## Gd2S3-type Y₂O₃ in Pnma
DFT-r2SCAN results
formation energy relative to the convex hull: 101 meV/atom
cohesive energy (E_coh): 7.12 eV atom⁻¹
density ρ: 5.86 g cm⁻³
experiment: Y2O3 (Ia-3): cohesive energy 7.21 eV per atom (with the zero-point motion left in, extrapolated to 0 K, from enthalpies of formation and atomisation); Y2O3 (bixbyite, Ia-3): density 5.06 g/cm³ (single crystal)